Simulation summary

Y$_4$Si$_3$H$_4$Br$_4$F$_{10}$ in P$\bar{1}$, no. 2 by HSE06 -> calculated direct gap E$_g$^dir 3.19 eV, bandgap calculated with spin–orbit coupling (SOC) 3.17 eV
SnGeTe$_2$ in R3m, no. 160 by r2SCAN+rVV10 -> maximum directional lattice thermal conductivity at 300 K from the Boltzmann transport equation with r2SCAN 4.61 W/(m·K)
rucklidgeite (PbBi$_2$Te$_4$) in R$\bar{3}$m, no. 166 by r2SCAN+rVV10 -> frequency of the lowest-lying optical mode 29 cm^-1, highest zone-centre phonon wavenumber with the longitudinal-optical (LO) correction 143 cm^-1
ZnTcO$_3$ in R3c, no. 161, temperature: 300 by Boltzmann equation in r2SCAN (remark: without scattering by spins) -> avg. lattice thermal conductivity (LTC) at 300 K with the r2SCAN meta-GGA 4.48 W/(m·K), lattice contribution to the thermal conductivity along the least conducting axis at 300 K, calculated by solving the BTE with the r²SCAN functional 4.22 W/(m·K), lattice thermal conductivity anisotropy ratio κ$_{max}$/κ$_{min}$ at 300 K (BTE, r2SCAN) 1.19
PtZn$_4$ in Cm, no. 8 by r2SCAN -> volume 14.7 Å^3/atom
Mg$_2$ZnGa$_4$ in I4/mmm, no. 139 by r2SCAN -> width of the photon-energy interval showing hyperbolic behaviour 0.00 eV, chroma C* 3, lightness index L* 86, a* value -2, CIELAB b* -2, minimum plasma energy over polarizations 5.17 eV
MoRe$_4$N$_3$ in P6$_3$/mmc, no. 194 by r2SCAN -> net magnetic moment μ 0.00 μB/atom
θ-Al$_2$O$_3$ by HSE06 -> calculated direct gap E$_g$^dir 6.88 eV [experimental value: Al2O3 (R-3c): band gap 8.8 eV]
Cu10Si3 in P-43m by r2SCAN, for the best-conducting or the mean polarisation (remark: above a zero of ε1 at 0.62 eV that is too damped to count) -> lowest plasmon resonance energy (max-conductivity or avg. polarization) 16.36 eV
SiB2O5 in C2, temperature: 300, mass of: B, mass: 27.0 by Boltzmann equation in the hybrid HSE06, with B's mass set to 27 -> direction-averaged lattice thermal conductivity κ$_{lat}$ at 300 K from the HSE06 phonon BTE with one element's atomic mass altered 35.79 W/(m·K), largest principal value of the HSE06 BTE lattice thermal conductivity tensor at 300 K after mass substitution on one element 46.58 W/(m·K), lattice thermal conductivity along the least conductive direction at 300 K (BTE, HSE06, atomic mass of one element changed) 27.42 W/(m·K), κ$_L$,max/κ$_L$,min at 300 K (HSE06 phonon BTE, mass of one element altered) 1.70, directionally averaged lattice thermal conductivity of the isotopically pure crystal at 300 K from the Boltzmann transport equation using HSE06, with an altered atomic mass for one element 36.51 W/(m·K), mean relative phonon linewidth at 300 K (BTE, HSE06, one element's mass changed) 0.56 %
Ca$_5$Tm$_{10}$H$_4$O$_{10}$F$_{16}$ in P$\bar{3}$m1, no. 164 by r2SCAN -> calculated density 6.92 g cm⁻³, energy relative to the most stable decomposition products 38 meV/atom
Ni$_2$B in Fm$\bar{3}$m, no. 225 by r2SCAN -> shear modulus μ 83 GPa, Young's modulus E 223 GPa
TaSbO$_4$ in C2/c, no. 15 by r2SCAN with the gap of HSE06, with independent particles -> maximum principal index of refraction at λ = 450 nm 2.57
LiGeB3 in Pa-3 by DD-r2SCANH with spin-orbit coupling -> excess of the smallest direct bandgap over the fundamental bandgap at the DD-r2SCANH level 0.26 eV
La$_2$Y$_5$Ac$_4$ScO$_{18}$ in P2$_1$/c, no. 14 by r2SCAN -> ΔH$_f$ -3.75 eV per atom
ZnBe3Se4 in P-4m2 by HSE06 -> calculated VBM–CBM gap 3.42 eV